{"formula": "CrPt7", "sg": "Fm-3m", "xc": "PBEsol+SOC", "net magnetic moment [μB per atom]": 0.4}
{"formula": "cubic Ir2FeGe", "sg": "Fm-3m", "xc": "PBEsol", "net magnetic moment [μB per atom]": 0.9}
{"formula": "tetragonal Ni4Pd3Mn", "sg": "I4/mmm", "xc": "rVV10", "net magnetic moment [μB per atom]": 0.9}
{"formula": "trigonal Pt4VSe8Te2", "sg": "P3m1", "xc": "rVV10", "net magnetic moment [μB per atom]": 0.1}
{"formula": "Fe5Co6In", "sg": "Immm", "case": "+1.6% biaxial strain in the (001) plane", "xc": "PBEsol", "net magnetic moment [μB per atom]": 2.0}
{"formula": "orthorhombic Al2IrDy", "sg": "Cmcm", "xc": "r2SCAN", "remark": "not the ground state", "net magnetic moment [μB per atom]": 1.3}
{"formula": "O'3-sodium nickel dioxide", "sg": "C2/m", "case": "+1.5% biaxial strain in the (001) plane, other dimensions held", "xc": "r²SCAN+rVV10", "net magnetic moment [μB per atom]": 0.2}
{"formula": "orthorhombic CrGeO3", "sg": "Pmma", "case": "spins alternating (100) planes", "xc": "MS-PBEl", "net magnetic moment [μB per atom]": 0.0}
{"formula": "monoclinic MnS6F2", "sg": "C2/m", "xc": "r²SCAN+rVV10", "net magnetic moment [μB per atom]": 0.6}
{"formula": "trigonal GaNiKF6", "sg": "P312", "case": "spins up-up-down", "xc": "HSE06", "net magnetic moment [μB per atom]": 0.1}
{"formula": "hexagonal FeCN2 (iron cyanamide)", "sg": "P-6m2", "xc": "OFR2", "net magnetic moment [μB per atom]": 0.0}
{"formula": "rhombohedral WVS3Se", "sg": "R3m", "case": "on the lattice of NbWS3Se", "xc": "rev-vdW-DF2", "net magnetic moment [μB per atom]": 0.1}
{"formula": "Sc2CrAuC", "sg": "Cmmm", "case": "spins parallel", "xc": "WC", "net magnetic moment [μB per atom]": 0.3}
{"formula": "tetragonal CuNi2Zr", "sg": "I4/mmm", "case": "on the lattice of ZrPd2Cu", "xc": "MS2", "net magnetic moment [μB per atom]": 0.0}
{"formula": "AlB2-type chromium diboride", "case": "+1% uniaxial strain along [0001]", "xc": "PBEsol", "net magnetic moment [μB per atom]": 0.0}
{"formula": "trigonal CrMnMoO6", "sg": "P312", "xc": "HSE06", "remark": "not the ground state", "net magnetic moment [μB per atom]": 0.8}
{"formula": "tetragonal CuUP2", "sg": "P4/nmm", "experiment": "CuUP2 (I4/mmm): saturation moment per atom 0.245 μB (single crystal, magnetisation)", "xc": "OFR2", "net magnetic moment [μB per atom]": 0.6}
{"formula": "monoclinic Pd4Pt3Co", "sg": "C2/m", "xc": "PBEsol", "net magnetic moment [μB per atom]": 0.5}
{"formula": "Mn2STe", "sg": "I-42d", "xc": "PBEsol", "remark": "not the ground state", "net magnetic moment [μB per atom]": 2.4}
{"formula": "tetragonal NiHfSr2O6", "sg": "P4/mmm", "xc": "r2SCAN", "net magnetic moment [μB per atom]": 0.0}
{"formula": "trigonal Cu2Pt2Co", "sg": "P-3m1", "case": "+2.4% uniaxial strain along [0001], other dimensions held", "xc": "r2SCAN", "net magnetic moment [μB per atom]": 0.5}
{"formula": "trigonal MgMnPbF6", "sg": "P312", "xc": "rSCAN", "net magnetic moment [μB per atom]": 0.6}
{"formula": "orthorhombic VMo2HfO8", "sg": "C222", "xc": "r2SCAN", "remark": "not the ground state", "net magnetic moment [μB per atom]": 0.4}
{"formula": "tetragonal CuNi6Ru", "sg": "P4/mmm", "xc": "HSE06", "net magnetic moment [μB per atom]": 0.8}